{"formula": "IrRhGe4", "sg": "I41/amd", "case": "(100) surface, 8.3 Å film", "xc": "DFT-LDA", "work function [eV]": 4.95}
{"formula": "AlN₆Sc₃Y₂", "sg": "C2, No. 5", "case": "Ga_Sc (site 2 of 3), 1/9 substitution", "xc": "HSE", "theoretical widest gap near the Fermi level [eV]": 1.601, "theoretical gap between filled and empty levels [eV]": 1.601}
{"formula": "perovskite IrO₃Sr(0 0 1)", "sg": "Pnma, No. 62", "case": "8.3 Å thick layer", "measured": "IrO3Sr (orthorhombic perovskite, Pnma): work function = 5.3 eV (film, XPS secondary electron cut-off)", "xc": "DFT-LDA", "work function [eV]": 5.38}
{"formula": "CrN₄V₂W", "sg": "P6̄m2, No. 187", "case": "O_N (next to 3 V and 3 W), 1/16 substitution", "xc": "HSE", "remark": "doubtful: it includes the strain energy of another functional's geometry", "substitution energy [eV]": 0.17}
{"formula": "Tl2KRbCl4", "sg": "#10", "case": "neutral K antisite on the Rb site, 32-atom cell, from the pure elements", "xc": "r²SCAN", "formation energy [eV]": -0.04}
{"formula": "Au4Cu5Zn", "sg": "C2/m", "case": "(100) surface, 13.4 Å film", "xc": "GGA-PBEsol", "surface energy [J/m²]": 1.42}
{"formula": "LaScAl2O6", "sg": "P4/mmm", "xc": "r²SCAN", "energy of mixing from LaAlO3 and ScAlO3 in the Pm-3m structure [meV/atom]": 16.86}
{"formula": "Ag₂GeHgS₂Te₂(1 1 0)", "sg": "Fmm2, No. 42", "case": "9.0 Å thick layer", "xc": "GGA-PBEsol", "mean distance to the nearest neighbour [Å]": 2.429, "distance between the film's outermost nuclei [Å]": 9.793, "shortest distance between two atoms [Å]": 2.213}